Calculated properties

Crystal; Space group; System; Functional; Remark; Calculated lowest direct bandgap [eV]; measured
Ba2HfZrO6; P4/mmm; at 1.5 GPa; revPBE; -; 3.520; -
HfSiO4; Cmmm; on the lattice of HfGeO4; SCAN; -; 2.248; -
wurtzite AlN; -; +1.5% biaxial strain in the (0001) plane, other dimensions held; HSE03; -; 4.937; unstrained AlN (hexagonal, P63mc): band gap = 6.28 eV (0 K)
KYHf2O6; Amm2; at 15 GPa; rSCAN; -; 4.799; -
4H-GeC; -; started as P63mc (form 2); GFN1-xTB (tight binding); -; 3.014; -
HfGeTi2O8; Pmm2; -3% biaxial strain in the (001) plane, other dimensions held; rev-vdW-DF2; -; 2.703; -
Mg3Se2S; Cmc2_1; +1.5% biaxial strain in the (010) plane, other dimensions held; HSE06@PBE; -; 3.683; -
Ge2As2Te5; P-3m1; +3% uniaxial strain along [11-20]; GLLB-SC; -; 0.489; -
NaLuTi2O6; Amm2; at 7.5 GPa; HSE06 hybrid DFT; -; 4.474; -
In2GaAlO6; R3; +1.5% shear strain between [11-20] and [1-100]; PBE0@PBE; -; 4.626; -
WMoS4; P-3m1; -; HSE06@PBE; -; 2.056; Mo0.5W0.5S2 (alloy, P63/mmc): smallest direct gap = 1.86 eV (300 K, A exciton transition energy, exciton binding not added)
Ga7AlN8; P3m1; +1% biaxial strain in the (0001) plane; DFT (PBE); -; 2.033; -
cotunnite-type SrH2; Pnma; -; DFT (PBEsol); -; 3.653; -
KO4Cl; F-43m; at 4.5 GPa; GLLB-SC; -; 9.492; KO4Cl (Pnma) at ambient pressure: band gap = 6.0 eV (approximate value)
WMo3Te8; P-6m2; -3% uniaxial strain along [11-20], other dimensions held; HSE06@PBE; -; 1.490; -
Cd2SSe; Cm; -; DFT-LDA; -; 0.585; -
LaYAl2O6; R32; -; HSE06@PBE; -; 6.739; -
Cd6TeS3Se2; Cm; -0.5% biaxial strain in the (001) plane; r2SCAN meta-GGA; -; 0.927; -
antifluorite Li2Te; -; -; vdW-DF-C09; -; 3.181; -
CdP2; I4_122; -; HSE06@PBE; -; 2.128; CdP2 (P43212): band gap = 2.02 eV (single crystal, 293 K)
LuBiAl2O6; P4/mmm; at 6 GPa; r2SCAN meta-GGA; -; 3.494; -
GeBiSb3Te7; P3m1; +2% biaxial strain in the (0001) plane; rev-vdW-DF2; doubtful: the gap is so narrow that the bands may be crossed or inverted; 0.110; -
cubic perovskite SrTiO3; -; -4.5% uniaxial strain along [111]; HSE06 hybrid DFT; -; 3.311; unstrained SrTiO3 (cubic perovskite, Pm-3m): smallest direct gap = 3.75 eV
Ba2CaWO6; I4/m; +1.2% biaxial strain in the (110) plane; GLLB-SC; -; 5.265; unstrained Ba2CaWO6 (I4/m): optical gap = 3.6 eV (at room temperature, from the onset of optical absorption)
HfTiSn2S8; C2/m; -; HSE06 hybrid DFT; -; 0.953; -
HfGe3O8; C2/m; -; rev-vdW-DF2; -; 1.637; -
KBe2BO3F2; R32; -0.8% uniaxial strain along [11-20]; HSE06@PBE; -; 8.001; unstrained KBe2BO3F2 (R32): optical gap = 9.7 eV (7 K, lowest)
SnTe; -; nanosheet, +1.5% uniaxial strain in its plane, at right angles to a shortest lattice vector; GLLB-SC; doubtful: the k-points may have missed a band edge, or a crossing of bands; 1.103; -
rhombohedral BaTiO3; -; -0.8% biaxial strain in the (0001) plane; HSE06 hybrid DFT; -; 4.414; unstrained BaTiO3 (P4mm): smallest direct gap = 3.05 eV (298 K, optical absorption)
Sn3S2Se4; C2/m; +1% biaxial strain in the (100) plane; PBE0@PBE; -; 1.928; -
BaTi2SnO6; Fm-3m; -; DFT-LDA; -; 1.585; -
NbVO5; Cm; at 12 GPa; r2SCAN meta-GGA; -; 2.281; -